r2SCAN+U+rVV10 gives BeCrCl₄ in I4/mcm, No. 140 a magnetization M of 0.0 Bohr magnetons per atom.
an optimally tuned hybrid (PBE-based) predicts that K₃VO₄ in P1̄, No. 2 has a theoretical energy difference ΔE_g between the smallest direct and fundamental band gaps using the optimally tuned (OT) hybrid of 0.09 eV, a tuned fraction of short-range exact exchange of 30.0 % and a spread of the Wannier function used for tuning of 3.87 Å².
GGA-PBE gives Ce3Co11B4 in P6/mmm a magnetization M of 0.2 Bohr magnetons per atom. In the lab, it shows a saturation moment per atom of 0.271 μB (20 K, neutron diffraction).
r2SCAN+U predicts that Sr₂CuFeO₅ in P4/mmm, No. 123 has a largest atom-resolved magnetic moment of 3.69 μB, a volume magnetization μ_0M of 0.00 T and a FM stabilisation energy against the most favourable competing order of -148.5 meV per magnetic atom.
r2SCANh predicts that Hf₂SnO₆ in Pbcn, No. 60 has a theoretical minimum vertical gap between the valence and conduction bands of 5.56 eV, a theoretical fundamental gap including spin–orbit effects of 5.56 eV, a ρ of 8.74 g/cc and an energy above the convex hull of competing phases of 28 meV atom⁻¹.
r2SCAN+U predicts that Li₂MoO₃ in C2/m, No. 12 has a ρ of 4.69 g/cc and an energy above the convex hull of competing phases of 19 meV atom⁻¹. In experiments on Li2MoO3 (α, cubic, Fm-3m), the density is 4.89 g/cm³ (X-ray density, X-ray diffraction).
GGA-PBEsol predicts that Ti₅Be₂B₄ in Immm, No. 71 has a volume of 11 Å³/atom.
HSE predicts that NaZnSb in P63mc has a volume of 23 Å³/atom. Experiment gives NaZnSb (P4/nmm) a volume of 24.61 Å³/atom (diffraction).